Computed values

Ni5Au3 (I4/mmm, tetragonal), -2% biaxial strain in the (110) plane by DFT (PBE) => out-of-plane strain normal to (110) 2.507 %
cerium tritelluride, isolated sheet, +2% biaxial strain in its plane by DFT (PBE) => highest spin moment of any atom 0.616 Bohr magnetons
SrAs2O6 (P-31m) by DFT-LDA (remark: without LO-TO splitting) => highest optical phonon frequency at Γ 743 cm⁻¹
Al5InWO12 (P1, triclinic), +1% biaxial strain in the (001) plane by DFT (PBEsol) => average electron effective mass 2.88 m_0
Dy4FeNi2Si12 (Pmm2, orthorhombic) by DFT (PBE) => unit cell dimension a 3.881 Å, cell parameter along the b axis 3.937 Å, length of lattice vector c 21.11 Å
YAgMg (P-62m, hexagonal) by DFT (PBEsol) => atomic volume 22.6 A^3/atom; vs observed: volume = 23.37 Å³/atom (diffraction)
Ta5WN6 (Pmm2, orthorhombic) by rev-vdW-DF2 => DOS within ~0.4 eV of E_F 0.204 states/eV per atom
Sn3CGe2 (P3m1) by DFT (PBE) (remark: doubtful) => DOS within ~0.2 eV of E_F 0.126 states/eV per atom